{"formula": "Ga3PTe3", "sg": "Pc", "xc": "r2SCAN", "bulk modulus [GPa]": 45}
{"formula": "SrSnSe2", "sg": "R-3m", "xc": "r2SCAN+rVV10", "bulk modulus [GPa]": 51}
{"formula": "BiReO4", "sg": "Cmcm", "xc": "r2SCAN", "bulk modulus [GPa]": 148}
{"formula": "ZrSnO4", "sg": "P2/c", "xc": "r2SCAN", "bulk modulus [GPa]": 183}
{"formula": "Re4Al3", "sg": "I4/mmm", "xc": "r2SCAN", "bulk modulus [GPa]": 242}
{"formula": "SnGeSi4", "sg": "P2/m", "xc": "r2SCAN", "bulk modulus [GPa]": 75}
{"formula": "Li2CaSiTe4", "sg": "I-42m", "xc": "r2SCAN+rVV10", "bulk modulus [GPa]": 30}
{"formula": "Al2Te3 (aluminum telluride)", "sg": "Imm2", "xc": "r2SCAN+rVV10", "bulk modulus [GPa]": 29}
{"formula": "La8BiP6S", "sg": "Fm-3m", "xc": "PBEsol", "bulk modulus [GPa]": 76}
{"formula": "YTaIr2Sb2", "sg": "Pmn2_1", "xc": "r2SCAN", "bulk modulus [GPa]": 144}
{"formula": "Th3P4-type Ti3N4", "sg": "I-43d", "xc": "r2SCAN", "bulk modulus [GPa]": 149, "measured": "bulk modulus = 290 GPa (X-ray P-V equation of state in a diamond anvil cell)"}
{"formula": "Ir2Ga3", "sg": "P-3m1", "xc": "r2SCAN", "bulk modulus [GPa]": 188}
{"formula": "ScTiNi2", "sg": "Fm-3m", "xc": "r2SCAN", "bulk modulus [GPa]": 136}
{"formula": "SrTa2O6 (strontium metatantalate)", "sg": "P-31m", "xc": "r2SCAN", "bulk modulus [GPa]": 105}
{"formula": "Ga4Se3S", "sg": "P63/mmc", "xc": "r2SCAN+rVV10", "bulk modulus [GPa]": 33}
{"formula": "Cu3Ge5P6", "sg": "I-43m", "xc": "r2SCAN+rVV10", "bulk modulus [GPa]": 82}